Computed values

Formula	Case	Method	Remark	Result	observed
[Ge(H₃SiO₄)(OH)₄]⁻ in aqueous solution	trigonal bipyramidal, singlet, ligand bound by 1 O, protonated at O ×3; ligand, in any protonation state: silicate	ωB97M-V/SMD//B3LYP-D4 with no outer waters	-	HOMO energy -10.604 eV; LUMO energy (may be a diffuse state) 0.581 eV; continuum solvation energy -293.0 kJ/mol; dipole moment (about the center of mass) 7.02 D	-
the gas-phase reaction InI3 + HF → InFI2 + HI	-	ωB97M(2)//PBE0-D3(BJ)	not checked against measurements	reaction enthalpy at 298 K 84.5 kJ/mol	-
antipolar Pbca phase of HfO₂ with 6.25% cation-site Al and 3.12% anion-site F substitution	fully relaxed, single Hf₃₀Al₂O₆₂F₂ SQS	DFT (LDA)	not checked against measurements	energy relative to the polar Pca21 phase -5.2 meV per formula unit	-
L21 AlVNi₂	-	DFT-PBEsol	the lattice has imaginary phonons at 295 K in one or more functionals	lattice constant a 5.7316 Å	a = 5.803 Å (experimental value quoted from da Rocha et al.)
gaseous RhF(OH)⁺	triplet, cation of: fluoro(hydroxo)rhodium	PBE0-D3(BJ)//ωB97X-D3(BJ)	-	electronic energy of the quintet relative to the triplet 0.22 eV	-
a-SiO₂ with a surface OH coverage of 4.1 per nm²	tricarbonyl(trimethylenemethane)ruthenium adsorbed on a full inhibitor layer of HCOOH (bound by HCOOH + OH* → CHO2* + H2O; 4.1 per nm²), less one molecule per cell,, 1.45 nm² surface unit cell	transition-state theory on r2SCAN+rVV10	not checked against measurements; one patch of a glass that a learned potential made; the slab has a lower form; with estimated vibrations	Arrhenius activation energy of molecular desorption (250 °C) 0.48 eV; log10 of the prefactor of molecular desorption in s⁻¹ (250 °C) 17.6; log10 of the rate constant of molecular desorption in s⁻¹ (150 °C) 11.8; log10 of the rate constant of molecular desorption in s⁻¹ (250 °C) 12.9	-
O vacancy occupied by two H in amorphous In-Ga-Zn oxide with In:Ga:Zn = 1:2:1	averaged over sites	DFT-HSE06	a learned potential made the glass; not checked against measurements	lowest single-hop barrier (charge 0, from two H on metals to one H on metal and a hydroxyl) 1.16 eV; lowest single-hop barrier (charge 0, H moves among the metals) 0.66 eV	-
Mn substituting for Co at the Σ11 (113)[1-10] symmetric tilt grain boundary in fluorite CoSi2	substituting on the most compressed Co site, one solute atom per 0.94 nm²	DFT-r2SCAN	not checked against measurements	segregation energy from a substitutional site in bulk CoSi2 (negative if bound) -0.25 eV	-
Si(100)-(2×1) with two Cl atoms per dimer, one at each end	N atom (in C8H24N4Zr; bonded to 2 C and Zr; one of 3 alike) of reacted Zr(NMe2)4 (split into C6H18ClN3Zr (with Cl from the slab, with no bond to the surface) and C2H6N (on Si)), adsorbed at a surface density of 0.85 × 10¹⁴ per cm²	PBEsol ΔSCF on r2SCAN+rVV10 geometries	its lab check passed, but had no case like this; other products may be lower	core-level N 1s binding energy (from the vacuum level of the adsorbate-free surface, calibrated to one measured line) 403.13 eV	-
gaseous AlHF2	name: difluorohydridoaluminium	ωB97M-V//ωB97X-D3(BJ)	-	Al 3p share of the extra electron's orbital in the relaxed anion 48 %; Al 3s share of the extra electron's orbital in the relaxed anion 27 %; H 1s share of the extra electron's orbital in the relaxed anion 7 %; F 2p share of the extra electron's orbital in the relaxed anion 7 %; share of the extra electron's orbital in the relaxed anion that lies outside the free atoms' occupied shells 10 %; root-mean-square radius of the extra electron's orbital in the relaxed anion 2.1 Å	-
amorphous In-Ga-Zn oxide (In:Ga:Zn = 3:1:1)	O atom (bonded to 1 In, 1 Ga and 1 Zn; 2.92 Å from the defect) at an O vacancy (charge +2; the missing O was bonded to 2 In and 2 Zn; nearest metals Zn at 2.2 Å, Zn at 2.7 Å, In at 2.9 Å, Ga at 3.1 Å and Ga at 3.1 Å)	LAK on r2SCAN geometries	such values missed their lab check; a learned potential made the glass	quadrupole coupling C_Q of ¹⁷O 5.43 MHz	-
clean TiN (100) facet	reaction Mo(PhEt)2 → C16H19Mo* + H* (by C-H scission, on the surface's metal atoms; Mo(PhEt)2 = bis(ethylbenzene)molybdenum) at a full inhibitor layer of butanal (bound by butanal → C4H7O* + ½ H2; 5.6 per nm²), less one molecule per cell,, 1.78 nm² surface unit cell	r2SCAN+rVV10	not checked against measurements; from a constrained structure, not a true saddle	transition-state energy (relative to the separated reactants) 1.58 eV; activation barrier (from the adsorbed state) 2.51 eV; shift of the transition-state energy by the inhibitor (inhibited less uninhibited surface, each at its best site) 1.65 eV	-
amorphous In-Ga-Zn oxide (In:Ga:Zn = 2:1:3)	O atom (bonded to 1 In and 3 Zn at 1.95 to 2.19 Å), defect-free, quenched sample 2	DFT-r2SCAN	such values missed their lab check; a learned potential made the glass	quadrupole coupling C_Q of ¹⁷O -1.19 MHz; field-gradient asymmetry η 0.68	-
thin-film Al₀.₆₇Sc₀.₃₃N(0001) capacitor (wurtzite phase, NbO₂-terminated SrNbO₃(001) electrodes, short-circuited)	8 cation planes thick, ordered alloy with zigzag chains of the rarer cation, cubic perovskite SrNbO3 strained to fit the film, abrupt single-domain model, polarity named as it started, at the interface that the polarization points away from	r2SCAN+rVV10	not checked against measurements; the film didn't stay uniform, so its phase and any polarization are only the starting ones	distance from the film's outermost cations to the electrode's first plane 2.77 Å; buckling of the electrode's first plane 0.68 Å; Bader charge of the nearer half of the electrode 2.05 e/nm²; mean Bader charge of the film's outermost N -2.04 e; greatest height of the film's N beyond its outermost cations 0.77 Å	-
gaseous Mg(OAc)⁻	singlet, anion of: (acetato)magnesium	ωB97X-D3(BJ)	-	Hirshfeld charge on the Mg atom -0.40 e; Hirshfeld charge on the acetato ligand -0.60 e	-
cubic Y₂O₃	Ce replacing Y (Ce_Y), substitutional site 8a, coordination number 6 with O ligands, mean bond length at the site 2.28 Å	DFT-r2SCAN	-	distance from the Ce atom to its nearest neighbour, O (charge 0) 2.38 Å; displacement of the Ce atom from the lattice site (charge 0) 0.00 Å; distance from the Ce atom to its nearest neighbour, O (charge -1) 2.38 Å; displacement of the Ce atom from the lattice site (charge -1) 0.12 Å	-